Simulation summary

Crystal & Space group & Case & experiment & Method & Average volume per atom [Å³ per atom] \\
\hline
hafnium titanate & I-4m2 & -0.75% biaxial strain in the (001) plane & - & GGA-PBE & 12.9 \\
zirconium diselenide & P2_1/c & - & - & LDA & 22.2 \\
CdZnTe2 (cadmium zinc telluride) & P3m1 & - & - & bond-order (force field) & 30.7 \\
rock-salt tin arsenide & Fm-3m & - & - & PW91 & 24.4 \\
HfSiN2O & Cm & - & - & SevenNet-0 (machine-learned potential) & 14.3 \\
SiGe & R-3m & - & - & GFN1-xTB (tight binding) & 23.0 \\
NaAgTa2O6 (sodium silver tantalum oxide) & R3 & - & - & MACE-MPA-0 (machine-learned potential) & 12.4 \\
zirconium germanate & Cmmm & - & ZrGeO4 (I41/a): volume = 10.41 Å³/atom (diffraction) & PET-OMAD-S (machine-learned potential) & 11.1 \\
MoRu2Al intermetallic & Fm-3m & at 3 GPa & - & GGA-PBEsol & 13.7 \\
orthorhombic dimolybdenum carbide & - & -3% uniaxial strain along [100] & - & PET-MAD-S 1.6 (machine-learned potential) & 12.3 \\
Sn3SSe5 & R3 & -1.5% biaxial strain in the (0001) plane & - & PET-OMAD-S+D3(BJ) (machine-learned potential) & 22.9 \\
NiCu4Zn5 & P4/mmm & -0.8% biaxial strain in the (001) plane & - & PET-OMat-S (machine-learned potential) & 12.7 \\